{"compound": "Cu2CdGeSe2Te2", "space_group": "#5", "method": "HSE06", "volume [Å³/atom]": 26.0}
{"compound": "AlGa", "space_group": "#166", "system": "ε_biax = -1% in the (0001) plane", "method": "LDA", "remark": "doubtful: the k-mesh, or the interpolation on it, may be too coarse", "volume [Å³/atom]": 16.2}
{"compound": "Hf2NbSnS8", "space_group": "P2/m", "system": "+1% uniaxial strain along [001]", "method": "HSE06+D3(BJ)", "volume [Å³/atom]": 20.6}
{"compound": "BaTi2GaO6", "space_group": "#8", "method": "SevenNet-l3i5 (machine-learned potential)", "volume [Å³/atom]": 11.9}
{"compound": "ZnHg3Te4", "space_group": "#38", "method": "r²SCAN", "volume [Å³/atom]": 33.7}
{"compound": "BaIrPtO6", "space_group": "#149", "system": "ε_biax = -0.5% in the (0001) plane", "method": "HSE06", "volume [Å³/atom]": 15.2}
{"compound": "KNaBeGeBr6", "space_group": "#146", "method": "PET-MAD-S 1.6+D3(BJ) (machine-learned potential)", "volume [Å³/atom]": 32.1}
{"compound": "Ti7CoCu8", "space_group": "#25", "system": "under uniaxial strain of -1.5% in the [001] direction", "method": "EAM (force field)", "volume [Å³/atom]": 14.4}
{"compound": "TiIrCoRu", "space_group": "F-43m", "method": "PBEsol", "volume [Å³/atom]": 13.6}
{"compound": "Cr2Ir", "space_group": "#63", "method": "PBEsol", "volume [Å³/atom]": 12.3}
{"compound": "SnGeO4", "space_group": "#65", "system": "ε_biax = -1.2% in the (100) plane", "method": "CHGNet 0.3.0+D3(BJ) (machine-learned potential)", "volume [Å³/atom]": 10.8}
{"compound": "CaFeIrGe2", "space_group": "#119", "system": "ε_biax = -0.75% in the (100) plane", "method": "PBEsol", "volume [Å³/atom]": 16.7}
{"compound": "NaHgN3O6", "space_group": "#146", "method": "r²SCAN", "volume [Å³/atom]": 14.5}
{"compound": "Cs2CrBr6", "space_group": "#225", "system": "under uniaxial strain of +2% in the [110] direction", "method": "optB88-vdW", "volume [Å³/atom]": 31.7}
{"compound": "GeSb4S7", "space_group": "P-3m1", "system": "+0.75% biaxial strain in the (0001) plane", "method": "r2SCAN+rVV10", "volume [Å³/atom]": 23.7}
{"compound": "Nb2RuIrO8", "space_group": "#44", "system": "ε_biax = +1.5% in the (001) plane", "method": "PBEsol", "volume [Å³/atom]": 11.3}
{"compound": "Ag2CdSnS2Se2", "space_group": "Aem2", "method": "PBEsol", "volume [Å³/atom]": 25.7}
{"compound": "Sc3P2Bi", "space_group": "P63/mmc", "method": "MACE-MPA-0 (machine-learned potential)", "volume [Å³/atom]": 21.2}
{"compound": "VNi", "space_group": "P4/nmm", "method": "r2SCAN-L", "volume [Å³/atom]": 12.0}
{"compound": "MgZn4S3Se2", "space_group": "#44", "method": "PET-OMat-S (machine-learned potential)", "volume [Å³/atom]": 22.1}
{"compound": "Co3Ni3Pd2", "space_group": "#47", "method": "PBEsol", "volume [Å³/atom]": 11.6}
{"compound": "RbLiZnS2", "space_group": "#119", "method": "r²SCAN", "volume [Å³/atom]": 21.6}
{"compound": "Co2PdSe4", "space_group": "#2", "system": "ordered, space group C2/m", "method": "MACE-MPA-0 (machine-learned potential)", "volume [Å³/atom]": 18.2}
{"compound": "La4PdO7", "space_group": "#12", "system": "under uniaxial strain of -4.5% in the [100] direction", "method": "r²SCAN", "volume [Å³/atom]": 15.3, "observed": "unstrained La4PdO7 (C2/m): volume 15.51 Å³/atom (diffraction)"}
{"compound": "Pb2Cu2ZnO2S2", "space_group": "#139", "method": "MACE-MPA-0 (machine-learned potential)", "volume [Å³/atom]": 16.5}
{"compound": "rock-salt lead(II) telluride", "space_group": "#225", "method": "HSE06", "volume [Å³/atom]": 34.6, "observed": "volume 33.61 Å³/atom (298 K, diffraction)"}
{"compound": "AlAsSiS", "space_group": "#156", "system": "ε_biax = -0.5% in the (0001) plane", "method": "rev-vdW-DF2", "volume [Å³/atom]": 22.5}
{"compound": "Be3CdHg3S7", "space_group": "#160", "system": "under uniaxial strain of +0.5% in the [0001] direction", "method": "SevenNet-0 (machine-learned potential)", "volume [Å³/atom]": 21.2}
{"compound": "PdAu2Sn4", "space_group": "#166", "method": "vdW-DF-C09", "volume [Å³/atom]": 23.0}
{"compound": "K2PdSe2", "space_group": "#71", "method": "r²SCAN", "volume [Å³/atom]": 27.1}
{"compound": "C7H7BrO4", "space_group": "#2", "method": "SevenNet-0+D3(BJ) (machine-learned potential)", "volume [Å³/atom]": 11.0}
{"compound": "CoI3", "space_group": "C2/m", "method": "LDA", "volume [Å³/atom]": 27.3}